DFT results

| Compound | Symmetry | System | Functional | V/N [Å³/atom] | experimental value |
|---|---|---|---|---|---|
| Ga₅P₂As₂Sb | R3m | at 1.5 GPa | PET-OMat-S+D3(BJ) (machine-learned potential) | 22.4 | - |
| Cu3Au-type PtCu₃ | - | - | DFT-r2SCAN | 12.5 | - |
| MgZnSe₂ | P-4m2 | at 4 GPa | DFT-r2SCAN | 23.0 | - |
| BaSrMg₄Au₂Ag₂ | Amm2 | - | DFT-PBEsol | 24.4 | - |
| Hg4Se3Te | Amm2 | - | HSE12s | 30.8 | - |
| HgZnTe2 | Pmc21 | - | Stillinger-Weber (force field) | 30.9 | - |
| BaTiNb₂O₈ | C2/m | - | SevenNet-l3i5+D3(BJ) (machine-learned potential) | 16.6 | - |
| Ir₅Pt₃ | P4/mmm | at 7.5 GPa | DFT-HSE06 | 14.1 | - |
| L21 TiCu₂Al | - | uniaxial strain ε = +3% along [110] | DFT-r2SCAN | 13.5 | unstrained TiCu2Al (Fm-3m): volume = 13.66 Å³/atom (diffraction) |
| YScIn₆ | P4/mmm | - | DFT (LDA) | 22.5 | - |
| SrPt₂GaAl | I-4m2 | - | DFT-HSE06 | 20.0 | - |
| IrPt₂Pd | P4/mmm | - | DFT-PBEsol | 14.7 | - |
| Ca2CrSbO6 | C2/m | - | DFT-PBEsol | 11.4 | - |
| CsScW₂O₈ | P-3m1 | - | DFT-r2SCAN | 20.0 | - |
| B₂ClBr₅ | Pm | - | rVV10 | 28.8 | - |
| AsF3 | Pna21 | - | HSE06+D3(BJ) | 16.4 | - |